Simulation summary

2H-Te2W, -0.8% uniaxial strain along [0001] by r2SCAN -> computed band-gap energy 0.97 eV; vs experiment: Te2W (1T' monolayer, Pmn21): band gap = 0.06 eV (monolayer, film, ARPES)
ordered In0.2Ga0.8N (I-4m2) by r2SCAN+SOC -> computed band-gap energy 1.37 eV; vs experiment: In0.2Ga0.8N (alloy, P63mc): band gap = 2.66 eV (film, 45 nm, band-edge photoluminescence peak)
AgCd (I41/amd), on the lattice of AuAg by PBEsol -> computed band-gap energy 0.00 eV; vs experiment: unstrained AgCd (Pm-3m): band gap = 0 eV (metallic, no gap)
ordered SnS0.25Se0.25Te0.5 (R3m), +3.6% biaxial strain in the (11-20) plane, other dimensions held by r2SCAN (remark: doubtful: the cells may differ in a second way, such as a distortion that only some of them made, so their differences needn't come from the stated change) -> computed band-gap energy 0.34 eV